α-quartz SiO2 (P3_221)
functional: DFT (r2SCAN)
volume: 12.6 Å³ per atom
measured: volume 12.56 Å³/atom (298 K, diffraction)